When the (010) surface of ScGaN2 (space group Cm) (8.4 Å film) is calculated with DFT-PBEsol, the calculated energy gap is 1.65 eV.

When the (11-20) face of hexagonal Sc₂SbSe (space group P-6m2, hexagonal) (3.9 Å slab) is calculated with DFT (LDA), the work function φ is 4.53 eV.

We ran hybrid DFT (HSE06) on the point defect La_Mo in tetragonal vanadyl molybdate (space group P4/n, tetragonal) (1/4 substitution) (remark: doubtful) and found that its substitutional energy is -0.53 eV.

When rhombohedral Ta₆Nb (space group R-3, rhombohedral) is calculated with DFT-PBEsol (remark: without LO-TO splitting), the highest-frequency Γ mode without LO–TO splitting is 168 1/cm.

When Hg3S2F2 (space group I213) is calculated with AM05, the calculated largest energy gap near the Fermi level is 1.896 eV and the calculated highest occupied to lowest unoccupied eigenvalue gap is 1.896 eV.

We ran optPBE-vdW on the neutral point defect v_Ag (next to 4 Ag, 5 Hf and 1 Pd) in tetragonal Hf₂PdAg₃ (space group P4mm, tetragonal) (supercell size: 24 atoms) and found that its mean density of states in a window of roughly ±0.4 eV centred on EF is 0.485 states/eV per atom.

We ran HSE12+SOC on a (11-20) slab of LaYO₂ (≈13-Å-thick layer, indices in the ordered crystal's lattice basis) and found that its work function φ is 2.24 eV.

When the neutral point defect v_Cu (next to 3 Ag and 9 Cu) in trigonal Ag₅Cu₄ (space group P-3m1, trigonal) (36-atom supercell, Cu-rich conditions) is calculated with DFT-PBEsol, the defect formation energy is 1.01 eV.

When tetragonal Rb₂MgZnF₆ (space group P4/mmm, tetragonal) is calculated with hybrid DFT (HSE06), the calculated largest energy gap near the Fermi level is 7.595 eV and the calculated highest occupied to lowest unoccupied eigenvalue gap is 7.595 eV.

In experiments on BaCu3O4 (Cmmm), a = 5.54, b = 10.97, c = 3.94 Å (diffraction, on the paper's own axes). When BaCu3O4 (space group Cmmm) is calculated with DFT-PBEsol, the a-axis lattice constant is 5.470 angstrom, the b lattice parameter is 10.94 angstrom and the unit-cell parameter c is 3.933 angstrom.

When the point defect Zr_Mg (4-fold site) in majindeite (Mg₂Mo₃O₈) (1/4 substitution) is calculated with DFT (r2SCAN) (remark: doubtful: this method may have relaxed the cell to another structure than the given one), the substitutional energy is -0.11 eV.

When the neutral point defect v_Ni (next to 4 Co, 2 Cu and 6 Ni) in monoclinic CoNi₄Cu₃ (space group P2/m, monoclinic) (32-atom host supercell, chemical potentials taken from the elemental phases) is calculated with hybrid DFT (HSE06) (remark: doubtful: it includes the strain energy of another functional's geometry), the defect formation energy is 0.33 eV.

When the (10-10) face of hexagonal ZrPo (space group P6₃/mmc, hexagonal) (13.0 Å slab) is calculated with DFT (r2SCAN), the E_surf is 0.27 J/m2.

We ran DFT-PBEsol on the (010) surface of Sc6ZnAl5 (space group Cmmm) (14.2 Å film) and found that its mean density of states in a window of roughly ±0.2 eV centred on EF is 0.558 states/eV per atom.

When Sn substituting for Si (site 1 of 4) in Ge5Si7 (space group P-4m2) (1 in 28) is calculated with DFT (r2SCAN), the substitutional energy is 0.42 eV.

When the neutral point defect v_Ge (site 11 of 15) in triclinic Ge₁₅Si (space group P1, triclinic) (32-atom supercell, Ge-rich conditions) is calculated with r²SCAN+rVV10 (remark: doubtful), the defect formation energy is 2.60 eV.

We ran HSEsol+SOC on rhombohedral B₇P₃As₂Sb₂ (space group R3m, rhombohedral) and found that its calculated largest energy gap near the Fermi level is 0.557 eV and its calculated highest occupied to lowest unoccupied eigenvalue gap is 0.557 eV.

When orthorhombic VFeP (space group Pnma, orthorhombic) is calculated with HSE03, the mean density of states in a window of roughly ±0.4 eV centred on EF is 0.329 states/eV per atom.

When the point defect Nb_Ta in tetragonal TiTaMo₂ (space group P4/mmm, tetragonal) (1/8 substitution) is calculated with PET-OMat-S (machine-learned potential), the substitutional energy is 0.15 eV.

We ran TASK on the (110) face of monoclinic Cs₂NbBr₂I₄ (space group C2/m, monoclinic) (13.6 Å slab) and found that its valence band maximum below the vacuum level is 3.64 eV.

When a (110) slab of Ti₃Te₄ (thickness of about 7 Å, with substitution of the outermost Te by S) is calculated with TASK, the magnetic moment per atom is 0.57 μB/atom.

We ran DFT (r2SCAN) on the neutral point defect Krᵢ in trigonal SrRuIrO₆ (space group P312, trigonal) (supercell size: 27 atoms) (remark: doubtful) and found that its largest displacement of a host atom is 0.524 angstrom.

We ran DFT-PBEsol on Pd2CoCuIn8 (space group I4/mmm) (remark: doubtful) and found that its ΔE_mix vs. P4/mmm PdCoIn₄ and P4/mmm PdCuIn₄ is -7.561 meV atom⁻¹.

When Rb substituting for K (site 1 of 2) in KSe (space group P-62m) (1 in 18) is calculated with DFT-PBEsol, the substitutional energy is 0.06 eV.